molybdenum(IV) oxide (P63/mmc, No. 194)
functional: HSE06+D3
enthalpy of formation: -1.80 eV/atom
lab value: MoO2 (monoclinic, P21/c): formation enthalpy -586 kJ/mol (298 K)

Sb4Si3O12 (I-43d, No. 220)
functional: DFT-r2SCAN
enthalpy of formation: -2.16 eV/atom

Ag8Cu8Al15ReS32 (P-4, No. 81)
functional: r2SCANh
enthalpy of formation: -0.88 eV/atom

PrRuGe2 (Cmcm, No. 63)
functional: DFT-r2SCAN
enthalpy of formation: -0.65 eV/atom

Ca4As2Se (I-42d, No. 122)
functional: DFT-r2SCAN
enthalpy of formation: -1.65 eV/atom

Ba8PdTa16O24(PO3)(PO4)15 (R3, No. 146)
functional: DFT-r2SCAN
enthalpy of formation: -2.92 eV/atom

MgHg3S4 (I-42m, No. 121)
functional: DFT-r2SCAN
enthalpy of formation: -0.56 eV/atom

PaB2C (I41/amd, No. 141)
functional: DFT-r2SCAN
enthalpy of formation: -0.52 eV/atom

ReAlSi (I41/amd)
functional: DFT-r2SCAN
enthalpy of formation: -0.47 eV/atom

ScHfCo6B4 (Pmmm, No. 47)
functional: DFT-r2SCAN
enthalpy of formation: -0.47 eV/atom

Zn3BeTe4 (Cmcm, No. 63)
functional: r2SCAN+rVV10
enthalpy of formation: -0.44 eV/atom

CaIr2P2 (P3221, No. 154)
functional: DFT-r2SCAN
enthalpy of formation: -1.03 eV/atom

Cu2CdSiTeS3 (Cm, No. 8)
functional: DFT-HSE06
enthalpy of formation: -0.54 eV/atom

TiWSiO7 (P21, No. 4)
functional: DFT-r2SCAN
enthalpy of formation: -2.75 eV/atom

Ba12CoMo11O48 (C2, No. 5)
functional: r2SCAN+U
enthalpy of formation: -2.55 eV/atom

ZnS (P6422)
functional: DFT-r2SCAN
enthalpy of formation: -0.80 eV/atom
lab value: ZnS (F-43m): formation enthalpy -206 kJ/mol (298 K, thermochemical tables)

LuSc2WRu4 (P4/mmm, No. 123)
functional: DFT-r2SCAN
enthalpy of formation: -0.50 eV/atom

TlBi7Ga15IrO36 (P1)
functional: r2SCANh
enthalpy of formation: -1.75 eV/atom

Os2GaAl3 (Amm2, No. 38)
functional: DFT-r2SCAN
enthalpy of formation: -0.52 eV/atom

Ti4Co7Ge4 (P-43m, No. 215)
functional: DFT-r2SCAN
enthalpy of formation: -0.50 eV/atom

BaSrCaTeO6 (R3)
functional: DFT-HSE06
enthalpy of formation: -2.42 eV/atom

Cs3LiAg2TeS2 (Cmcm, No. 63)
functional: HSE06+D3
enthalpy of formation: -0.95 eV/atom

TlLaO3 (Pnma, No. 62)
functional: DFT-PBEsol
enthalpy of formation: -2.08 eV/atom

Be3ZnGa4As4Te4 (P2221, No. 17)
functional: r2SCAN+rVV10
enthalpy of formation: -0.42 eV/atom

Na2ThMoO6 (Pna21, No. 33)
functional: DFT-r2SCAN
enthalpy of formation: -2.70 eV/atom

FeAsO4 (I-4)
functional: r2SCAN+U
enthalpy of formation: -1.50 eV/atom
lab value: FeAsO4 (P21/c): formation enthalpy -899 kJ/mol (298.15 K, calorimetry)

Tl2Si4O9 (P63/m, No. 176)
functional: DFT-r2SCAN
enthalpy of formation: -2.56 eV/atom

Ti2C (P-3m1)
functional: DFT-r2SCAN
enthalpy of formation: -0.70 eV/atom

Ti3W2Pt2C4 (R-3m, No. 166)
functional: DFT-r2SCAN
enthalpy of formation: -0.65 eV/atom

HfFeSb (F-43m, No. 216)
functional: DFT-r2SCAN
enthalpy of formation: -0.34 eV/atom

CoMoN2 (P63/mmc)
functional: DFT-r2SCAN
enthalpy of formation: -0.35 eV/atom

Li8Cd4InSn2SbTe16 (Pm)
functional: DFT-r2SCAN
enthalpy of formation: -0.65 eV/atom